{"formula": "CsLiZnF6", "sg": "P-31c", "xc": "PET-MAD-S 1.6 (machine-learned potential)", "remark": "without LO-TO splitting", "maximum zone-center phonon frequency (no LO-TO splitting) [cm^-1]": 492}
{"formula": "K3TaSe4", "sg": "I-42m", "xc": "GGA-PBEsol", "remark": "without LO-TO splitting", "maximum zone-center phonon frequency (no LO-TO splitting) [cm^-1]": 275}
{"formula": "Fe10MnCo", "sg": "P-1", "xc": "PET-OMat-S (machine-learned potential)", "remark": "without LO-TO splitting", "maximum zone-center phonon frequency (no LO-TO splitting) [cm^-1]": 312}
{"formula": "Li3InSc8Ni4", "sg": "I4/mmm", "xc": "PET-OMat-S (machine-learned potential)", "remark": "without LO-TO splitting", "maximum zone-center phonon frequency (no LO-TO splitting) [cm^-1]": 335}
{"formula": "TaSnSi6C4Ge4", "sg": "Amm2", "xc": "PET-OMAD-S (machine-learned potential)", "remark": "without LO-TO splitting", "maximum zone-center phonon frequency (no LO-TO splitting) [cm^-1]": 863}
{"formula": "Pb2HgTe2Cl2", "sg": "C2/m", "xc": "SevenNet-l3i5 (machine-learned potential)", "remark": "doubtful: it relaxed to a cell whose proportions differ from the given one's by over 8%; without LO-TO splitting", "maximum zone-center phonon frequency (no LO-TO splitting) [cm^-1]": 182}
{"formula": "RaCd2P2", "sg": "P-3m1", "xc": "PET-MAD-S 1.6 (machine-learned potential)", "remark": "without LO-TO splitting", "maximum zone-center phonon frequency (no LO-TO splitting) [cm^-1]": 287}
{"formula": "Al6Sn5", "sg": "R-3c", "xc": "MACE-MPA-0 (machine-learned potential)", "remark": "without LO-TO splitting", "maximum zone-center phonon frequency (no LO-TO splitting) [cm^-1]": 262}
{"formula": "V3IrGaTe8", "sg": "R3m", "xc": "SevenNet-0 (machine-learned potential)", "remark": "without LO-TO splitting", "maximum zone-center phonon frequency (no LO-TO splitting) [cm^-1]": 231}
{"formula": "Nb8Ga", "sg": "I4/mmm", "xc": "GGA-PBEsol", "remark": "without LO-TO splitting", "maximum zone-center phonon frequency (no LO-TO splitting) [cm^-1]": 224}
{"formula": "Li2Ta2Se3S", "sg": "P3m1", "xc": "GGA-PBEsol", "remark": "without LO-TO splitting", "maximum zone-center phonon frequency (no LO-TO splitting) [cm^-1]": 420}
{"formula": "AlB5N6", "sg": "P3m1", "xc": "GGA-PBEsol", "remark": "without LO-TO splitting", "maximum zone-center phonon frequency (no LO-TO splitting) [cm^-1]": 1245}
{"formula": "Rh3VAs4", "sg": "Pm", "xc": "MACE-MPA-0 (machine-learned potential)", "remark": "without LO-TO splitting", "maximum zone-center phonon frequency (no LO-TO splitting) [cm^-1]": 253}
{"formula": "Mn2Rh3Sb", "sg": "P-3m1", "xc": "r²SCAN", "remark": "without LO-TO splitting", "maximum zone-center phonon frequency (no LO-TO splitting) [cm^-1]": 229}
{"formula": "CsK2I3", "sg": "P-3m1", "xc": "AM05", "remark": "without LO-TO splitting", "maximum zone-center phonon frequency (no LO-TO splitting) [cm^-1]": 115}
{"formula": "BaSb4", "sg": "P21/c", "xc": "GGA-PBEsol", "remark": "without LO-TO splitting", "maximum zone-center phonon frequency (no LO-TO splitting) [cm^-1]": 176}
{"formula": "BaZrSnO5", "sg": "C2/c", "xc": "MACE-MPA-0 (machine-learned potential)", "remark": "without LO-TO splitting", "maximum zone-center phonon frequency (no LO-TO splitting) [cm^-1]": 737}
{"formula": "HfPd2In", "sg": "P4/mmm", "case": "-0.8% isotropic strain within the (001) plane", "xc": "MACE-MPA-0 (machine-learned potential)", "remark": "without LO-TO splitting", "maximum zone-center phonon frequency (no LO-TO splitting) [cm^-1]": 145}
{"formula": "In5GaAl2N4Sb4", "sg": "Pm", "xc": "PET-MAD-S 1.6 (machine-learned potential)", "remark": "without LO-TO splitting", "maximum zone-center phonon frequency (no LO-TO splitting) [cm^-1]": 682}
{"formula": "alpha-niobium dioxide", "xc": "MACE-MPA-0 (machine-learned potential)", "remark": "without LO-TO splitting", "maximum zone-center phonon frequency (no LO-TO splitting) [cm^-1]": 626}
{"formula": "willemite-II silicon nitride", "case": "+1.5% isotropic strain within the (001) plane", "xc": "GGA-PBEsol", "remark": "without LO-TO splitting", "maximum zone-center phonon frequency (no LO-TO splitting) [cm^-1]": 906, "expt.": "unstrained Si3N4 (P63/m): highest zone-centre phonon = 1047 cm⁻¹ (Raman)"}
{"formula": "Ni3Cu3Ga2", "sg": "Pmmm", "xc": "HSE", "remark": "without LO-TO splitting", "maximum zone-center phonon frequency (no LO-TO splitting) [cm^-1]": 263}
{"formula": "CSe2", "sg": "P42/mnm", "case": "at 1 GPa", "xc": "r²SCAN+D3(BJ)", "remark": "without LO-TO splitting", "maximum zone-center phonon frequency (no LO-TO splitting) [cm^-1]": 1302}
{"formula": "Cu2HgSiSeS2Te", "sg": "Cm", "xc": "GGA-PBEsol", "remark": "without LO-TO splitting", "maximum zone-center phonon frequency (no LO-TO splitting) [cm^-1]": 445}
{"formula": "C4H4N6S2", "sg": "C2/c", "case": "2 GPa", "xc": "MACE-MPA-0+D3(BJ) (machine-learned potential)", "remark": "doubtful: it relaxed to a cell whose proportions differ from the given one's by over 8%; without LO-TO splitting", "maximum zone-center phonon frequency (no LO-TO splitting) [cm^-1]": 3184}
{"formula": "YSc3AlN5", "sg": "Imm2", "xc": "MACE-MPA-0 (machine-learned potential)", "remark": "without LO-TO splitting", "maximum zone-center phonon frequency (no LO-TO splitting) [cm^-1]": 663}
{"formula": "Pd6Cd", "sg": "R-3", "xc": "MACE-MPA-0 (machine-learned potential)", "remark": "without LO-TO splitting", "maximum zone-center phonon frequency (no LO-TO splitting) [cm^-1]": 188}
{"formula": "Sr2ZnGeN", "sg": "P21/m", "xc": "r²SCAN", "remark": "without LO-TO splitting", "maximum zone-center phonon frequency (no LO-TO splitting) [cm^-1]": 577}
{"formula": "BaMg2Si2O7", "sg": "C2/c", "case": "+1% uniaxial strain along [100]", "xc": "r²SCAN", "remark": "without LO-TO splitting", "maximum zone-center phonon frequency (no LO-TO splitting) [cm^-1]": 1041}
{"formula": "ScCu2Zn", "sg": "P4/mmm", "xc": "HSE", "remark": "without LO-TO splitting", "maximum zone-center phonon frequency (no LO-TO splitting) [cm^-1]": 210}
{"formula": "Cr3Ni2", "sg": "P4/mmm", "xc": "r²SCAN", "remark": "doubtful; without LO-TO splitting", "maximum zone-center phonon frequency (no LO-TO splitting) [cm^-1]": 289}
{"formula": "BaZrN2", "sg": "R-3m", "xc": "LDA", "remark": "without LO-TO splitting", "maximum zone-center phonon frequency (no LO-TO splitting) [cm^-1]": 577}